Calculated properties

In experiments on unstrained LaNi2 (Fd-3m), the volume is 16.56 Å³/atom (diffraction). According to PBE, C15 LaNi2 in Fd-3m (+0.5% biaxial strain in the (111) plane) has a volume of 17 Å³ per atom.